| compound | symmetry | system | expt. | functional | remark | result |
|---|---|---|---|---|---|---|
| B1 caesium chloride | - | - | density 3.23 g/cm³ (halite type, high-temperature phase), a = 7.11 Å (β (B1, rock-salt), high-temperature phase, above 730 K) | GGA-PBEsol | - | density 3.413 g/cm^3; mean nearest-neighbour (NN) spacing 3.447 Å; lattice constant a 6.894 Å; mean distance between the cesium site and the 6 closest atoms 3.447 Å |
| MgCePd intermetallic | P6̄2m | - | volume 23.25 Å³/atom (diffraction) | GGA-PBEsol | - | atomic volume 21.8 Å3/atom |
| In₃PAsSb | P3m1 | - | - | GGA-PBEsol | - | E_f -0.12 eV/atom |
| iron(II) chromite | Fd3̄m | ε_biax = +2% in the (001) plane, all other strains zero | unstrained FeCr2O4 (Fd-3m): saturation moment per atom 0.1143 μB (powder) | r2SCAN+rVV10 | - | net magnetization 0.29 μ_B/atom |
| TiPtSe₄ (titanium platinum selenide) | P2/m | pressure: 8 GPa | - | r2SCAN+D3(BJ) | - | lattice constant a 5.398 Å; lattice constant b 3.575 Å; cell length c 5.929 Å; density 8.114 g/cm^3; mean nearest-neighbour (NN) spacing 2.500 Å; shortest Pt–X distance (X in the first shell) 2.486 Å |
| Li₂GaAlO₄ (lithium gallium aluminum oxide) | C2/m | - | - | r²SCAN | - | calculated min. direct gap 5.979 eV |
| CrMoC₂ (chromium molybdenum carbide) | P4/mmm | - | - | revPBE | - | elastic stiffness coefficient c12 214.6 GPa; elastic stiffness coefficient c13 120.5 GPa; elastic stiffness coefficient c33 654.5 GPa; elastic stiffness coefficient c44 109.4 GPa; largest atomic spin magnetic moment 1.789 μB |
| Cu₂Cr₂PAs | P4mm | - | - | LDA | - | net magnetization 0.03 μ_B/atom |
| GeSi₂N₄ | Pm | ε = +1.5% along [010], all other strain components zero | - | PET-OMat-S (machine-learned potential) | - | strain energy per atom 3.592 meV per atom; σ (uniaxial, tension positive) 6.683 GPa |
| SnGeTe2 | Cm | +0.75% biaxial strain in the (001) plane | - | GGA-PBEsol | - | atomic volume 28.6 Å3/atom |
| Al3B5N8 | Cm | -1% uniaxial strain along [100] | - | r²SCAN | - | hole effective mass (harmonic mean over directions) 0.710 m₀; strain energy per atom 1.399 meV per atom; σ (uniaxial, tension positive) -5.513 GPa |
| FeCoPd₂ intermetallic | Fm3̄m | using the FeCoNi₂ cell parameters | - | GGA-PBEsol | - | electronic DOS in a window of about ±0.2 eV centered on the Fermi energy 1.432 states/eV per atom; mean Fermi speed 2.581 10⁵ m/s; degree of spin polarisation around EF -52.28 %; largest atomic spin magnetic moment 2.680 μB |
| HfMoTiN₃ (hafnium molybdenum titanium nitride) | P3m1 | - | - | SCAN | doubtful: it includes the strain energy of another functional's geometry | E_f -1.36 eV/atom |
| wurtzite GaAs | P63mc | - | a = 3.989, c = 6.564 Å (powder); GaAs (zincblende, F-43m): density 5.35 g/cm³ (300 K) | GGA-PBE | - | density 5.061 g/cm^3; mean nearest-neighbour (NN) spacing 2.486 Å; lattice constant a 4.051 Å; cell length c 6.677 Å; closest interatomic contact involving gallium 2.486 Å |
| Li₂Pt intermetallic | P6/mmm | - | - | GGA-PBEsol | - | electronic DOS in a window of about ±0.2 eV centered on the Fermi energy 0.235 states/eV per atom; mean Fermi speed 8.015 10⁵ m/s |
| B2 cobalt monosilicide | - | - | - | r²SCAN | - | net magnetization 0.47 μ_B/atom |
| Ag₅In₃Sb₄ (silver indium antimonide) | Pmm2 | biaxially strained by +1.6% in the (001) plane | - | GGA-PBEsol | - | electronic DOS in a window of about ±0.4 eV centered on the Fermi energy 0.379 states/eV per atom; strain energy per atom 2.336 meV per atom; mean in-plane stress (negative in compression) 0.907 GPa |
| Hf3TiN4 | Pm-3m | +1.5% uniaxial strain along [111], other dimensions held | - | r²SCAN | doubtful | strain energy per atom 3.277 meV per atom |
| W₃Ni₂Al₄ intermetallic | C222 | pressure: 5 GPa | - | GGA-PBE | - | electronic DOS in a window of about ±0.2 eV centered on the Fermi energy 0.718 states/eV per atom |
| calcite-type cobalt(II) carbonate | - | FM state | - | LDA | - | largest atomic spin magnetic moment 2.462 μB |
| BaSr2Zr3O9 | P4/mmm | - | - | MACE-MPA-0 (machine-learned potential) | without LO-TO splitting | highest phonon wavenumber at q = 0 (without LO–TO splitting) 792 cm-1 |
| Nb₂W₂Se₇Te | Cm | ε_biax = +3% in the (100) plane, all other strains zero | - | LDA | - | strain energy per atom 23.36 meV per atom; mean in-plane stress (negative in compression) 5.677 GPa |
| CsGeI₂Br | Pmmm | biaxially strained by -1% in the (001) plane | - | r²SCAN | - | frequency of the lowest Γ-point optical mode (negative values denote imaginary frequencies) -108.7 cm-1 |
| 4H-germanium carbide | P6₃mc | biaxially strained by +2% in the (0001) plane | - | GGA-PBEsol | - | hole effective mass (harmonic mean over directions) 0.384 m₀; strain energy per atom 13.38 meV per atom; mean in-plane stress (negative in compression) 8.900 GPa |